* LaNi4Ge2 (I4/mcm): PBEsol enthalpy of formation -0.53 eV atom⁻¹
* Ti2RuB2 (P4/mbm), (100) face, 11.6 Å film: HISS electron work function 3.77 eV
* tetragonal Cu2CdGeSe4, Li(Cd) center, 1 in 4: r²SCAN-L (remark: doubtful: it includes the strain energy of another functional's geometry) substitutional energy -0.88 eV
* Cs2NaYCl6 (Fm-3m): HISS calculated largest gap near E_F 7.283 eV, calculated HOMO-LUMO gap 7.283 eV
* 1T-PtS2 (P-3m1): rVV10 V/N 19.1 Å3/atom; vs measured: volume 18.26 Å³/atom (diffraction)
* VS (P-6m2), (11-20) face, 6.2 Å film: PBEsol calculated band-gap energy 0.00 eV
* Hf3ZrSe5Te3 (Cm): r²SCAN+D3(BJ) bulk modulus K 29 GPa
* BaCaSb (P4/nmm), (001) face, 17.6 Å film: optB86b-vdW density of states within about 0.2 eV of the Fermi energy 1.708 states/eV per atom
* Mg4HfAg5 (P4/mmm): PBEsol min. optical phonon freq. at Γ (imag. as negative) 46.37 cm-1
* BeCu2I4 (I-42m), (101) face, 10.5 Å film: HSE06 calculated band-gap energy 3.97 eV
* AgSbS2 (Pnma), (100) face, 9.3 Å film: HSE06 average nearest-neighbour interatomic distance 2.501 Å, height difference between the highest and lowest nuclei in the film 7.682 Å, minimum distance between any two atoms 2.399 Å
* CaCu2As2 (P-3m1), (11-20) surface, 8.0 Å film: PET-OMAD-S (machine-learned potential) surface energy σ 0.74 J m-2
* Ge9C (Imm2), (100) face, 5.8 Å film: r2SCAN density of states within about 0.2 eV of the Fermi energy 0.330 states/eV per atom
* ScPt2Si2 (P4/nmm), Sn(Si) center (4-fold site), 1 in 16: SevenNet-l3i5 (machine-learned potential) substitutional energy 0.59 eV
* K2ScSbTe4 (P2/m), Sb(Sc)^{0} center, 32-atom cell: r2SCAN mean outward NN displacement Δr around the defect 0.099 Å, maximum host-atom displacement 0.107 Å
* Sc2Ir5B4 (Fmmm), V(B)^{0} center, 33-atom cell: PBEsol density of states within about 0.4 eV of the Fermi energy 0.300 states/eV per atom
* Sr2VN3 (C2/c), (001) face, 18.3 Å film: PBEsol calculated band-gap energy 1.56 eV
* La2IrNi4Sb3 (P-4m2), Ni(Sb)^{0} center (4-fold site), 30-atom cell: r²SCAN+rVV10 density of states within about 0.4 eV of the Fermi energy 0.844 states/eV per atom
* Cd3Zn3S4Te2 (Cm), Cd(Te)^{0} center (next to 1 Cd and 3 Zn), 36-atom cell: r2SCAN mean outward NN displacement Δr around the defect -0.071 Å, maximum host-atom displacement 0.654 Å
* Ta12Cr (R-3m), (10-11) face, 13.8 Å film: HSE12 electron work function 4.19 eV
* Ni2Mo3O8 (P63mc), Cr(Ni) center (4-fold site), 1 in 4: PBEsol (remark: doubtful: the moment doesn't fit the electron count, so bands are partly filled on this k-mesh) calculated largest gap near E_F 0.208 eV, calculated HOMO-LUMO gap 0.000 eV; vs measured: undoped Ni2Mo3O8 (polar hexagonal A2Mo3O8 (kamiokite type), P63mc): band gap 1.7 eV (single crystal, optical transmittance)
* SrAuAs (P63/mmc), (11-20) face, 8.9 Å film: TM (remark: doubtful: it includes the strain energy of another functional's geometry) surface energy σ 0.91 J m-2
* K2CuSb (Cmcm), Na substituting for K, 1 in 16: HSE06 calculated largest gap near E_F 1.695 eV, calculated HOMO-LUMO gap 1.695 eV
* Ga2Te5 (I4/m), Sc(Te) center (3-fold site), 1 in 20: HSE06 calculated largest gap near E_F 0.595 eV, calculated HOMO-LUMO gap 0.595 eV, net spin magnetisation per cell 1 Bohr magnetons, maximum site-projected spin moment 0.311 Bohr magnetons; vs measured: Ga2Te5 (I4/m): smallest direct gap 1.36 eV (film, optical absorption corrected for scattering)